Crystal; Symmetry; Case; experiment; Theory; Remark; Result
titanium; P6/mmm, No. 191; uniaxial [11̄00] strain of +1%, laterally clamped; unstrained Ti (P63/mmc): plasma energy = 2.52 eV (Drude fit by eye to infrared optical constants); DFT (PBEsol); -; "N(E) within ~0.2 eV of E_F 0.954 states/eV per atom; average v_F 2.241 10⁵ m/s; Drude plasma energy ħω_p averaged over directions 3.133 eV; direction-averaged resistivity scaling figure of merit (ρ_0λ) 14.92 10⁻¹⁶ Ω m²; E_strained − E_unstrained 1.029 meV per atom; uniaxial stress (+ tensile, − compressive) 2.024 GPa"
ordered Hf₀.₅Zr₀.₅NbN₂; I4̄m2, No. 119; -; -; DFT (PBEsol); -; "N(E) within ~0.2 eV of E_F 0.416 states/eV per atom; polycrystalline shear modulus in the Voigt-Reuss-Hill approximation 144.3 GPa; polycrystalline Young's modulus (Hill) 373.6 GPa; second-order elastic constant C11 657.9 GPa; second-order elastic constant C12 124.3 GPa; second-order elastic constant C13 121.1 GPa"
Ni3AgIn2; P-6m2; -; -; optB86b-vdW; -; N(E) within ~0.2 eV of E_F 0.572 states/eV per atom
B2 PdCu; Pm-3m; +2% uniaxial strain along [110]; -; DFT (LDA); doubtful; N(E) within ~0.2 eV of E_F 0.712 states/eV per atom
L12 YPt₃; -; -; -; DFT (PBEsol); -; "N(E) within ~0.2 eV of E_F 0.712 states/eV per atom; polycrystalline shear modulus in the Voigt-Reuss-Hill approximation 87.57 GPa; polycrystalline Young's modulus (Hill) 228.7 GPa; second-order elastic constant C11 283.6 GPa; second-order elastic constant C12 152.8 GPa; second-order elastic constant C44 106.5 GPa"
NiCuAl₂; P6̄m2, No. 187; -; -; DFT (LDA); -; N(E) within ~0.2 eV of E_F 0.367 states/eV per atom
white tin (tin); -; pressure: 1.5 GPa; -; PBE+D3(BJ); -; "N(E) within ~0.2 eV of E_F 0.468 states/eV per atom; average v_F 12.94 10⁵ m/s"
YCu₂In; Fm3̄m, No. 225; keeping the YAg₂In lattice; -; DFT (LDA); -; "N(E) within ~0.2 eV of E_F 0.396 states/eV per atom; average v_F 6.687 10⁵ m/s"